When Li6SbAs [R-3m] is calculated with PBEsol, the lattice parameter a is 4.455 Å, the length of lattice vector c is 21.80 Å, the mass per unit volume is 3.169 g/cc, the average nearest-neighbor distance ⟨dNN⟩ is 2.664 Å and the smallest interatomic separation is 2.603 Å. We ran PBE on the (001) Ge surface (7.2 Å film, hydrogen-capped) and found that its ionization energy is 5.01 eV. We ran r2SCAN on TiNbO4 [F222] and found that its max. atomic spin moment ms is 0.372 μB. We ran HSE06 on a nanosheet of GeSb2Se4 [R3m] (1 layer) and found that its calculated direct band gap is 0.634 eV. When vanadium incorporated on the titanium sublattice in TiMo3Al3 [R3] (1 in 5) is calculated with LDA, the average DOS within approximately ±0.4 eV of the Fermi level is 0.774 states/eV per atom. When a neutral magnesium-on-aluminum antisite defect (Mg_Al) in T2-MgAl2C2 (30-atom cell, from the pure elements) is calculated with PET-OMat-S (machine-learned potential), the ΔEf is 1.77 eV. When the (110) surface of CsCl-type RuSi [Pm-3m] (8.2 Å film) is calculated with PBE (remark: doubtful: it includes the strain energy of another functional's geometry), the surface formation energy is 1.55 J/m2. When the (110) AgCuNiSn surface [F-43m] (8.9 Å film) is calculated with r2SCAN, the electron work function is 4.43 eV. We ran PBEsol on the (100) MgZnO2 surface [Pmn21] (9.8 Å film) and found that its conduction band minimum below the vacuum level is 3.67 eV. As measured, HfO2 (monoclinic, P21/c) has a smallest direct gap of 5.61 eV (powder, 300 K, diffuse reflectance). When anatase HfO2 [I41/amd] is calculated with HSE06@PBE, the calculated direct band gap is 6.572 eV. We ran RPBE on the (110) zinc blende SiGe surface (7.9 Å film, hydrogen-capped) and found that its conduction band minimum below the vacuum level is 3.24 eV. We ran PBEsol+D3(BJ) on a neutral copper-on-aluminum antisite defect (Cu_Al) (next to 5 Al and 6 Cu) in eta2-AlCu [C2/m] (30-atom cell) and found that its average DOS within approximately ±0.4 eV of the Fermi level is 0.220 states/eV per atom. We ran r2SCAN on SnGeSi4O12 [C2] and found that its mean interatomic distance between germanium and its 4 nearest neighbouring atoms is 1.743 Å and its mean interatomic distance between tin and its 4 nearest neighbouring atoms is 1.928 Å. In the lab, GeSSe (α) shows a density of 4 g/cm³. We ran PBE+D3(BJ) on GeSSe [P3m1] and found that its lattice parameter a is 3.504 Å, its length of lattice vector c is 11.61 Å, its mass per unit volume is 4.939 g/cc, its average nearest-neighbor distance ⟨dNN⟩ is 2.478 Å and its average layer spacing d_avg is 5.807 Å. When Li2CdPd [Fm-3m] is calculated with LDA, the average DOS within approximately ±0.4 eV of the Fermi level is 0.261 states/eV per atom. When a neutral indium vacancy (V_In) in InBP2 [R3m] (28-atom cell) is calculated with PBEsol, the mean outward displacement of first-shell atoms from the defect site is -0.413 Å and the largest host-atom relaxation distance is 0.606 Å. When the (110) surface of half-Heusler HfNiSn [F-43m] (10.8 Å film) is calculated with LAK (remark: doubtful: it includes the strain energy of another functional's geometry), the surface formation energy is 1.89 J/m2. When YScP2O8 [I-4m2] is calculated with PBEsol, the electron band mass is 3.03 m_e. When the (110) Ta3NbC4 surface [P4/mmm] (4.5 Å film) is calculated with PBE, the electron work function is 3.31 eV. When a neutral aluminum vacancy (V_Al) (site 1 of 2) in ZnAl2Se4 [I-4] (35-atom cell, from the pure elements) is calculated with PBE, the ΔEf is 3.83 eV. We ran r2SCAN on the (100) surface of Ag2GeO3 [Pmmn] (4.6 Å film) and found that its average DOS within approximately ±0.2 eV of the Fermi level is 0.223 states/eV per atom. We ran LDA on a nanosheet of GeSb2S2Te2 [R3m] (1 layer) (remark: doubtful) and found that its ionization energy is 6.29 eV. When WO2 [P21/c] is calculated with PBEsol, the mean interatomic distance between tungsten and its 7 nearest neighbouring atoms is 2.070 Å. When the (11-20) CdHgSSe surface [R3m] (8.5 Å film) is calculated with HSEsol, the calculated direct band gap is 1.817 eV.